First-principles data

According to PBEsol, cubic CaSn3 [Pm-3m] (compare: mixture) has a GGA-PBEsol atomic volume of 25.78 Å³/atom and a formation energy calculated with the PBEsol functional of -0.450 eV/atom. Measurements on it find a volume of 26.49 Å³/atom (diffraction) and a formation enthalpy of -43 kcal/mol (298 K). At the PBEsol level, tetragonal ScCu2GeSi [P4/nmm] (compare: mixture) shows a GGA-PBEsol atomic volume of 14.77 Å³/atom and a formation energy calculated with the PBEsol functional of -0.493 eV/atom. At the PBEsol level, Ca2Pd8As [P4/mmm] (compare: mixture) shows a GGA-PBEsol atomic volume of 16.45 Å³/atom and a formation energy calculated with the PBEsol functional of -0.514 eV/atom. According to PBEsol, cubic Rh3PbB [Pm-3m] (compare: mixture) has a GGA-PBEsol atomic volume of 14.16 Å³/atom and a formation energy calculated with the PBEsol functional of -0.195 eV/atom. At the PBEsol level, orthorhombic NbIrGe [Pnma] (compare: structure) shows a GGA-PBEsol atomic volume of 15.36 Å³/atom and a formation energy calculated with the PBEsol functional of -0.575 eV/atom. When NbIrGe (Pnma) is measured, the volume is 15.52 Å³/atom (diffraction). At the PBEsol level, TiGeSe [P4/nmm] (compare: mixture) shows a GGA-PBEsol atomic volume of 16.55 Å³/atom and a formation energy calculated with the PBEsol functional of -0.869 eV/atom. According to PBEsol, orthorhombic Ba3PdO [Pnma] (compare: mixture) has a GGA-PBEsol atomic volume of 28.60 Å³/atom and a formation energy calculated with the PBEsol functional of -1.247 eV/atom. At the PBEsol level, trigonal InTiAsO6 [P312] (compare: mixture) shows a GGA-PBEsol atomic volume of 10.86 Å³/atom and a formation energy calculated with the PBEsol functional of -1.994 eV/atom. According to PBEsol, orthorhombic Sr2Al2O5 [Ima2] (compare: mixture) has a GGA-PBEsol atomic volume of 12.34 Å³/atom and a formation energy calculated with the PBEsol functional of -3.016 eV/atom. According to PBEsol, orthorhombic KVO3·H2O [Pna21] (compare: mixture) has a GGA-PBEsol atomic volume of 12.42 Å³/atom and a formation energy calculated with the PBEsol functional of -1.891 eV/atom. According to PBEsol, ZrPt5GaAl [I4mm] (compare: mixture) has a GGA-PBEsol atomic volume of 15.13 Å³/atom and a formation energy calculated with the PBEsol functional of -0.934 eV/atom. According to PBEsol, tetragonal Ir3Si [I4/mcm] (compare: mixture) has a GGA-PBEsol atomic volume of 13.58 Å³/atom and a formation energy calculated with the PBEsol functional of -0.408 eV/atom. Experimentally, it has a formation enthalpy of -36.7 kcal/mol (298 K). At the PBEsol level, orthorhombic Ir2Si [Pnma] (compare: mixture) shows a GGA-PBEsol atomic volume of 13.34 Å³/atom and a formation energy calculated with the PBEsol functional of -0.509 eV/atom. According to PBEsol, tetragonal TaSiSb [P4/nmm] (compare: mixture) has a GGA-PBEsol atomic volume of 17.88 Å³/atom and a formation energy calculated with the PBEsol functional of -0.387 eV/atom. According to PBEsol, orthorhombic NaMoO2(PO4) [Fddd] (compare: structure) has a GGA-PBEsol atomic volume of 14.60 Å³/atom and a formation energy calculated with the PBEsol functional of -2.142 eV/atom. In experiments on NaMoO2(PO4) (P21/c), the volume is 12.76 Å³/atom (diffraction). At the PBEsol level, cubic Li3P [Fm-3m] (compare: structure) shows a GGA-PBEsol atomic volume of 12.79 Å³/atom and a formation energy calculated with the PBEsol functional of -0.688 eV/atom. When Li3P (P63/mmc) is measured, the volume is 14.63 Å³/atom (167 K, diffraction).